Task: estimate the HSEsol result for orthorhombic copper aluminum telluride in Pmc2_1, orthorhombic.
Answer: V/N 26.8 Å³/atom

Q: What does r2SCAN+rVV10 give for orthorhombic lithium iodide in Cmcm, orthorhombic?
A: The V/N is 29.7 Å³/atom.
Experiment gives LiI (Fm-3m) a volume of 27.00 Å³/atom (diffraction).

Task: estimate the PBE result for boron trioxide-I in P3_121, trigonal.
Answer: V/N 10.0 Å³/atom
Experiment gives it a volume of 9.05 Å³/atom (diffraction).

Task: estimate the PBE result for tetragonal LiMn2VS4 in I-42m, tetragonal.
Answer: V/N 20.4 Å³/atom

Q: What does r²SCAN give for rhombohedral tristrontium tungstate in R-3, rhombohedral?
A: The V/N is 16.0 Å³/atom.

Task: estimate the r2SCAN+rVV10 result for orthorhombic P4Se2S2 in Cmc2_1, orthorhombic.
Answer: V/N 27.1 Å³/atom

Q: What does PBE give for β-potassium bismuth sulfide?
A: The V/N is 27.9 Å³/atom.
Experiment gives it a volume of 27.18 Å³/atom (293 K, diffraction).

Q: What does r2SCAN+D4 give for orthorhombic BiCdO2Br in Cmcm, orthorhombic?
A: The V/N is 19.1 Å³/atom.

Q: What does r²SCAN give for tetragonal NaTlMnI4 in I-4, tetragonal?
A: The V/N is 48.0 Å³/atom.

Task: estimate the r²SCAN result for orthorhombic MnCrO3 in Ibca, orthorhombic.
Answer: V/N 10.1 Å³/atom

Q: What does r²SCAN give for alpha-strontium cyanamide?
A: The V/N is 16.7 Å³/atom.
In experiments on SrCN2 (R-3m), the volume is 17.12 Å³/atom (293 K, diffraction).

Task: estimate the r2SCAN+rVV10 result for orthorhombic K2PdP2 in Cmcm, orthorhombic.
Answer: V/N 24.0 Å³/atom
When it is measured, the volume is 26.05 Å³/atom (diffraction).

Q: What does r²SCAN give for rhombohedral GaCr3S6 in R3, rhombohedral?
A: The V/N is 17.4 Å³/atom.

Task: estimate the r²SCAN result for monoclinic K4Au5Bi in C2/m, monoclinic.
Answer: V/N 28.6 Å³/atom

Q: What does PBE give for hexagonal ZrTi2O3 in P-62m, hexagonal?
A: The V/N is 11.2 Å³/atom.

Q: What does r2SCAN+rVV10 give for MgWN2 in P63/mmc?
A: The V/N is 9.6 Å³/atom.